Calculated properties

Formula	Symmetry	Method	Atomic volume [A^3/atom]	expt.
NaAuS	Cmcm	r2SCAN+rVV10	22	-
orthorhombic Sr3O(O2)2	Immm	DFT-r2SCAN	15	-
cubic La3Te4	I-43d	r2SCAN+rVV10	32	volume 31.79 Å³/atom (diffraction)
tetragonal SrWO4 (strontium tungstate)	P4/nbm	DFT-r2SCAN	15	-